Calculated properties

TiSnO4 in I4_1md, temperature: 300; Boltzmann equation in PET-MAD, on a structure that the potential relaxed and DFT didn't; mean LTC at 300 K (phonon Boltzmann equation, machine-learned force field) 5.36 W m-1 K-1; κL along the highest-κL direction (BTE, MLIP, 300 K) 6.13 W m-1 K-1; lowest principal lattice thermal conductivity (LTC) at 300 K from a phonon BTE calculation with a machine learning potential (MLP) 4.97 W m-1 K-1; ratio of largest to smallest principal lattice thermal conductivity at 300 K from the phonon Boltzmann equation with a machine-learnt potential 1.24; isotopically pure mean κL at 300 K (MLIP, BTE) 5.38 W m-1 K-1; mean relative phonon linewidth at 300 K (BTE, machine-learning potential) 4.42 %
GdInWO6 in Pna2_1; HSE; computed minimum direct band gap 4.44 eV
LaDyO3 in P3m1; first-order quasi-harmonic phonons in HSE06 (with r2SCAN's k-mesh correction); HSE06 equilibrium volume at 300 K with phonon contributions 15.12 Å³/atom; fraction of the positive expansion contribution compensated by NTE modes (mode Grüneisen parameter γi < 0) at 300 K, calculated with HSE06 0.00 %
rock-salt NbC in Fm-3m; r2SCAN, from the Fermi surface; directionally averaged Drude plasma energy 7.71 eV
ScTe in R-3m; r2SCAN+rVV10; bulk elastic modulus 70 GPa
La3CuO6 in P2/m; HSE; lattice thermal conductivity along the a axis at 300 K from the Boltzmann transport equation with HSE06 5.37 W m-1 K-1; lattice thermal conductivity κb at 300 K from HSE06 BTE calculations 5.19 W m-1 K-1; HSE06 κph(300 K) along the crystallographic c axis from the Peierls–Boltzmann equation 4.41 W m-1 K-1; Λ50 at 300 K (phonon BTE, HSE06) 21.3 nm; isotopically pure mean κL at 300 K (HSE06, BTE) 4.94 W m-1 K-1; four-phonon scattering fraction for heat-carrying phonons at 300 K (BTE, HSE06) 8.4 %
SrNiH3 in P6_3/mmc; r²SCAN; transparency bandwidth above the lowest plasmon energy 0.09 eV; bandwidth of hyperbolic dispersion 0.00 eV; C* 3; CIE L* 56; CIELAB a* -3; CIELAB b* -1
CuSbTeSe in Pnma, temperature: 300; r2SCAN+rVV10; c-axis lattice thermal conductivity at 300 K from the Boltzmann transport equation with r2SCAN 1.00 W m-1 K-1
NaCaAg4 in F-43m; r²SCAN; ρ(300 K) 9.7 μΩ cm
cubic Laves phase LuCo2 in Fd-3m; PBEsol, at 300 K with vibrations; V(300 K) from PBEsol including phonons 14.14 Å³/atom; vs expt.: volume 15.06 Å³/atom (diffraction)
Co3BeSi4 in I-4m2; GGA-PBEsol; crystal density 5.37 g/cm³; energy above the convex hull of competing phases 35 meV per atom; density of states at the Fermi level 0.44 per eV per atom
CaMgZn2O4 in Cmc2_1; HSE; computed minimum direct band gap 3.72 eV
HgAs2 in I4_122; r²SCAN; magnetic moment per atom 0.00 μB/atom
LiCaN in P2_1/c, temperature: 300; HSE; HSE06 κph(300 K) along the crystallographic c axis from the Peierls–Boltzmann equation 2.07 W m-1 K-1
MoZn2 (10-11) in P6_3/mmc; r²SCAN; WF 4.42 eV
AlGeSe3 in R-3; r2SCAN+rVV10; bulk elastic modulus 37 GPa